DFT results

With MACE-MPA-0+D3(BJ) (machine-learned potential), we obtain for ordered Si0.5Ge0.5C (space group P-4m2) a volume of 11.2 Å³/atom.

With r2SCAN+rVV10, we obtain for half-Heusler LuNiSb (space group F-43m) a volume of 19.8 Å³/atom. In experiments on it, the volume is 20.04 Å³/atom (diffraction).